| compound | symmetry | case | theory | remark | result | measured |
|---|---|---|---|---|---|---|
| Sc₂GaAlO₆ | Cm | ε_[010] = -2%, uniaxial | HSE06 | doubtful: the k-points may have missed a band edge, or a crossing of bands | computed bandgap energy 4.7 eV | - |
| W₂NbCN₂ | Cm | Cm ordering, 67% unlike pairs | PET-OMat-S (machine-learned potential) | - | GH 133.5 GPa; Hill-averaged Young's modulus 350.6 GPa; highest Gamma-point phonon wavenumber of the calculated cell 738.4 cm-1; energy relative to the Pm ordering 3.741 meV/atom; Poisson's ratio (Voigt–Reuss–Hill average) 0.314; longitudinal sound velocity vl (polycrystalline) 6.340 km s⁻¹ | - |
| TiNbN₂ | P3m1 | - | MACE-MPA-0 (machine-learned potential) | - | heat of formation -1.1 eV atom⁻¹ | - |
| HfMoO₅ | Pm | - | PBE | - | lowest zone-center optical phonon frequency (negative if imaginary) -277.0 cm-1 | - |
| TaVSe₂S₂ | - | freestanding sheet, using the TaSnSe₂S₂ cell parameters | PBEsol | - | ⟨dNN⟩ 2.447 Å; separation of the outermost nuclei along the surface normal 2.861 Å; average V-site bond length (6 nearest neighbors) 2.536 Å | - |
| LaC6 | P63/mmc | - | PBEsol | - | lowest zone-center optical phonon frequency (negative if imaginary) 72.17 cm-1 | - |
| blue gold (AuIn₂) | - | - | PBEsol | - | bulk modulus B0 71 GPa | - |
| NaLaTi₂O₆ | I4̄2m | - | r²SCAN | doubtful | average electron effective mass 0.83 m₀ | - |
| CdNi2O4 | Fd-3m | on the lattice of ZnNi2O4 | PBEsol | - | ⟨dNN⟩ 1.913 Å; average Cd-site bond length (4 nearest neighbors) 2.051 Å | - |
| bcc Ni | - | - | PBEsol | - | average volume per atom 11 A^3/atom | Ni (Fm-3m): volume 10.94 Å³/atom (293 K, diffraction) |
| Al3PAs2 | P3m1 | +0.5% biaxial strain in the (0001) plane | PBEsol | - | lowest zone-center optical phonon frequency (negative if imaginary) 65.55 cm-1; one-third of the trace of the high-frequency dielectric tensor 9.139 | - |
| InAlO₃ | P6₃/mmc | - | revPBE+D3(BJ) | - | average volume per atom 11 A^3/atom | - |
| 1T-HfS2 | P-3m1 | - | HSE06@PBE | - | computed Eg (direct) 2.792 eV | - |
| rock salt RbCl | Fm3̄m | (001) biaxial strain, ε = -3% | PET-MAD-S 1.6 (machine-learned potential) | - | average volume per atom 34 A^3/atom | unstrained RbCl (Fm-3m): volume 35.63 Å³/atom (diffraction) |
| NbMoS₃Se | P3m1 | ε_[11̄00] = +1%, uniaxial | PBE | - | DOS within ~0.2 eV of EF 0.449 states/eV per atom | - |
| PtTe | R3̄m | - | LDA | - | DOS within ~0.2 eV of EF 0.492 states/eV per atom; Fermi-surface average of vF 7.863 10⁵ m/s | - |
| AlSbO₄ | P3₁21 | pressure: 6 GPa | PBE | - | cell parameter a 4.885 Å; unit cell dimension c 11.61 Å; crystallographic density Dx 4.419 g/cc; ⟨dNN⟩ 1.782 Å; shortest Sb–X distance (X in the first shell) 1.885 Å; longest Sb–X distance (X = first-shell neighbor) 1.897 Å | - |
| W₂VS₅Se | - | freestanding sheet | LDA | - | DOS within ~0.2 eV of EF 0.428 states/eV per atom; largest single-site spin moment (m_max) 0.001 μ_B | - |
| CaMn₂Ge₂ | I4/mmm | - | PBE | - | average volume per atom 18 A^3/atom | volume 18.92 Å³/atom (diffraction) |
| TiSiO4 | C2221 | on the lattice of GeSiO4 | RPBE | - | hole conductivity effective mass (directional harmonic mean) 3.106 m₀ | - |
| Ga3B3N5As | Cm | +1.6% uniaxial strain along [100] | PBEsol | - | strain energy 0.979 meV/atom; axial stress under uniaxial loading (tensile positive) 2.006 GPa | - |
| GeSi₆C | Pm | (010) biaxial strain, ε = +2% | PBEsol | - | cell parameter a 6.506 Å; b 3.609 Å; unit cell dimension c 6.529 Å; crystallographic density Dx 2.904 g/cc; ⟨dNN⟩ 2.167 Å; shortest C–X distance (X in the first shell) 2.011 Å | - |
| Al₂O₃ | R3̄ | - | PBE+D3(BJ) | - | static dielectric constant ε0 10 | Al2O3 (α, R-3c): static permittivity 9.7 |
| C | R3̄ | - | PBEsol | - | cell parameter a 6.323 Å; unit cell dimension c 3.848 Å; crystallographic density Dx 3.593 g/cc; ⟨dNN⟩ 1.496 Å; shortest C–X distance (X any atom) 1.481 Å | C (phase not stated): density 3.5 g/cm³ (293 K, higher of two allotrope values) |